Calculated properties

Task: estimate the PBEsol result for B5N2P2As (space group I-4m2).
Answer: shear modulus (VRH average) 178.4 GPa, Young's modulus (Voigt–Reuss–Hill average) 414.9 GPa, elastic stiffness constant C11 446.7 GPa, elastic stiffness constant C12 47.89 GPa, elastic stiffness constant C13 106.6 GPa and elastic stiffness constant C33 431.4 GPa

Q: What does MACE-MPA-0 (machine-learned potential) give for Sn₂NbHf₃ (space group Amm2)?
A: The shear modulus (VRH average) is 36.59 GPa, the Young's modulus (Voigt–Reuss–Hill average) is 99.61 GPa, the maximum phonon frequency at Γ (simulation cell) is 133.3 cm^-1, the ΔE_mix vs. I4/mmm Nb₂Sn and I4/mmm Hf₂Sn is -7.524 meV atom⁻¹, the VRH Poisson's ratio is 0.361 and the isotropic aggregate VP is 3.837 km/s.

Q: What does r²SCAN give for MgO (space group P6₃/m)?
A: The shear modulus (VRH average) is 37.37 GPa, the Young's modulus (Voigt–Reuss–Hill average) is 99.95 GPa, the elastic stiffness constant C11 is 137.1 GPa, the elastic stiffness constant C12 is 65.06 GPa and the elastic stiffness constant C13 is 89.63 GPa.
Experimentally, MgO (periclase, Fm-3m) has a shear modulus of 131 GPa (298 K, isotropic aggregate (VRH)). Experimentally, MgO (rock-salt, Fm-3m) has a Young's modulus of 300 GPa.

Q: What does PBEsol give for GaPtNb (space group F4̄3m)?
A: The shear modulus (VRH average) is 72.06 GPa, the Young's modulus (Voigt–Reuss–Hill average) is 191.2 GPa, the elastic stiffness constant C11 is 251.0 GPa, the elastic stiffness constant C12 is 150.9 GPa and the elastic stiffness constant C44 is 91.98 GPa.

Q: What does PET-MAD-S 1.6 (machine-learned potential) give for SnTiSe₂Te₂ (space group C2/m) (remark: doubtful: it relaxed to a cell whose proportions differ from the given one's by over 8%)?
A: The shear modulus (VRH average) is 10.68 GPa, the Young's modulus (Voigt–Reuss–Hill average) is 27.25 GPa, the VRH Poisson's ratio is 0.275, the isotropic aggregate VP is 2.507 km/s, the aggregate shear-wave velocity VS is 1.396 km/s and the Debye temperature ΘD from the average sound velocity is 150.2 K.

Task: estimate the PBEsol result for CoRhIn2O8 (space group P-1) (remark: doubtful).
Answer: shear modulus (VRH average) 72.29 GPa, Young's modulus (Voigt–Reuss–Hill average) 186.4 GPa, maximum phonon frequency at Γ (simulation cell) 687.8 cm^-1, ΔE_mix vs. P21/c RhInO₄ and P21/c CoInO₄ 4.158 meV atom⁻¹, VRH Poisson's ratio 0.289 and isotropic aggregate VP 6.106 km/s

Task: estimate the PBEsol result for CaZnCl4 (space group I41/a).
Answer: shear modulus (VRH average) 15.58 GPa, Young's modulus (Voigt–Reuss–Hill average) 41.55 GPa, elastic stiffness constant C11 72.85 GPa, elastic stiffness constant C12 32.81 GPa, elastic stiffness constant C13 28.02 GPa and elastic stiffness constant C33 55.68 GPa

Q: What does r²SCAN give for cubic SnCa₂ (space group Fm3̄m)?
A: The shear modulus (VRH average) is 23.14 GPa, the Young's modulus (Voigt–Reuss–Hill average) is 56.30 GPa, the elastic stiffness constant C11 is 69.46 GPa, the elastic stiffness constant C12 is 14.97 GPa and the elastic stiffness constant C44 is 20.74 GPa.

Task: estimate the PET-MAD-S 1.6 (machine-learned potential) result for Hg₂ZnAgMg₂ (space group C2/m).
Answer: shear modulus (VRH average) 16.44 GPa, Young's modulus (Voigt–Reuss–Hill average) 45.51 GPa, maximum phonon frequency at Γ (simulation cell) 231.2 cm^-1, VRH Poisson's ratio 0.384, isotropic aggregate VP 3.168 km/s and aggregate shear-wave velocity VS 1.373 km/s

Q: What does PET-OMat-S (machine-learned potential) give for Ni₅TiSb (space group P4/mmm)?
A: The shear modulus (VRH average) is 65.86 GPa, the Young's modulus (Voigt–Reuss–Hill average) is 172.8 GPa, the elastic stiffness constant C11 is 205.4 GPa, the elastic stiffness constant C12 is 119.1 GPa, the elastic stiffness constant C13 is 124.1 GPa and the elastic stiffness constant C33 is 233.7 GPa.

Task: estimate the PBEsol result for WZn₂MgP₄ (space group I4̄2m).
Answer: shear modulus (VRH average) 19.14 GPa, Young's modulus (Voigt–Reuss–Hill average) 52.82 GPa, elastic stiffness constant C11 97.96 GPa, elastic stiffness constant C12 61.46 GPa, elastic stiffness constant C13 62.10 GPa and elastic stiffness constant C33 94.19 GPa

Task: estimate the MACE-MPA-0 (machine-learned potential) result for CoLuBN (space group P4/nmm).
Answer: shear modulus (VRH average) 110.8 GPa, Young's modulus (Voigt–Reuss–Hill average) 283.6 GPa, elastic stiffness constant C11 309.5 GPa, elastic stiffness constant C12 147.7 GPa, elastic stiffness constant C13 155.8 GPa and elastic stiffness constant C33 410.1 GPa

Task: estimate the PBEsol result for ordered Al₀.₅In₀.₅P (space group Cm).
Answer: shear modulus (VRH average) 37.24 GPa, Young's modulus (Voigt–Reuss–Hill average) 96.06 GPa, maximum phonon frequency at Γ (simulation cell) 420.5 cm^-1, ΔE_mix vs. P63mc InP and P63mc AlP 15.09 meV atom⁻¹, VRH Poisson's ratio 0.290 and hardness (Vickers, empirical estimate) 5.623 GPa

Q: What does PBEsol give for SnLiKS₂ (space group C2/m)?
A: The shear modulus (VRH average) is 6.43 GPa, the Young's modulus (Voigt–Reuss–Hill average) is 17.08 GPa, the VRH Poisson's ratio is 0.328, the isotropic aggregate VP is 2.924 km/s and the aggregate shear-wave velocity VS is 1.480 km/s.

Task: estimate the PBEsol result for Ca₃Ba₂Ge (space group R3̄m).
Answer: shear modulus (VRH average) 6.66 GPa, Young's modulus (Voigt–Reuss–Hill average) 17.86 GPa, elastic stiffness constant C11 26.64 GPa, elastic stiffness constant C12 16.49 GPa, elastic stiffness constant C13 11.70 GPa and elastic stiffness constant C33 34.43 GPa

Task: estimate the EAM (force field) result for AlPtTa (space group Imma).
Answer: shear modulus (VRH average) 35.65 GPa, Young's modulus (Voigt–Reuss–Hill average) 99.19 GPa, VRH Poisson's ratio 0.391, isotropic aggregate VP 3.869 km/s, aggregate shear-wave velocity VS 1.636 km/s and Debye temperature ΘD from the average sound velocity 215.2 K

Q: What does PET-OMat-S+D3(BJ) (machine-learned potential) give for AlGaS3 (space group Cc)?
A: The shear modulus (VRH average) is 27.87 GPa, the Young's modulus (Voigt–Reuss–Hill average) is 67.52 GPa, the maximum phonon frequency at Γ (simulation cell) is 498.0 cm^-1, the ΔE_mix vs. Cc Ga₂S₃ and Cc Al₂S₃ is 2.531 meV atom⁻¹, the VRH Poisson's ratio is 0.211 and the isotropic aggregate VP is 5.009 km/s.

Task: estimate the PBEsol result for HgTe (space group P3₂21).
Answer: shear modulus (VRH average) 14.76 GPa, Young's modulus (Voigt–Reuss–Hill average) 38.34 GPa, elastic stiffness constant C11 47.92 GPa, elastic stiffness constant C12 16.64 GPa and elastic stiffness constant C13 26.03 GPa
In the lab, HgTe (F-43m) shows a shear modulus of 14.7 GPa and a Young's modulus of 39.4 GPa (290 K, Hill average from single-crystal stiffnesses).

Q: What does PET-MAD-S 1.6 (machine-learned potential) give for ScInN2 (space group Pmn21)?
A: The shear modulus (VRH average) is 48.92 GPa, the Young's modulus (Voigt–Reuss–Hill average) is 131.0 GPa, the VRH Poisson's ratio is 0.339, the isotropic aggregate VP is 6.239 km/s, the aggregate shear-wave velocity VS is 3.077 km/s and the Debye temperature ΘD from the average sound velocity is 416.2 K.

Task: estimate the PET-OMat-S (machine-learned potential) result for PdIr₂Zr (space group P4/mmm).
Answer: shear modulus (VRH average) 126.8 GPa, Young's modulus (Voigt–Reuss–Hill average) 319.6 GPa, elastic stiffness constant C11 350.9 GPa, elastic stiffness constant C12 157.1 GPa, elastic stiffness constant C13 161.9 GPa and elastic stiffness constant C33 331.8 GPa

Task: estimate the PET-OMat-S (machine-learned potential) result for Y2TiRh3 (space group P4/mmm).
Answer: shear modulus (VRH average) 48.03 GPa, Young's modulus (Voigt–Reuss–Hill average) 128.1 GPa, elastic stiffness constant C11 211.6 GPa, elastic stiffness constant C12 71.16 GPa, elastic stiffness constant C13 92.17 GPa and elastic stiffness constant C33 219.1 GPa

Q: What does PET-OMat-S (machine-learned potential) give for ZnY2GeO6 (space group R-3)?
A: The shear modulus (VRH average) is 50.69 GPa, the Young's modulus (Voigt–Reuss–Hill average) is 133.9 GPa, the elastic stiffness constant C11 is 249.5 GPa, the elastic stiffness constant C12 is 134.8 GPa, the elastic stiffness constant C13 is 52.23 GPa and the elastic stiffness constant C33 is 181.5 GPa.

Q: What does PBEsol give for Be₂Ge₂P₃Bi (space group C2)?
A: The shear modulus (VRH average) is 52.36 GPa, the Young's modulus (Voigt–Reuss–Hill average) is 127.8 GPa, the VRH Poisson's ratio is 0.221, the isotropic aggregate VP is 5.418 km/s, the aggregate shear-wave velocity VS is 3.243 km/s and the Debye temperature ΘD from the average sound velocity is 397.6 K.

Task: estimate the PET-OMAD-S (machine-learned potential) result for InB4P4Sb (space group I-4).
Answer: shear modulus (VRH average) 82.98 GPa, Young's modulus (Voigt–Reuss–Hill average) 204.2 GPa, elastic stiffness constant C11 220.4 GPa, elastic stiffness constant C12 66.12 GPa, elastic stiffness constant C13 87.35 GPa and elastic stiffness constant C33 212.9 GPa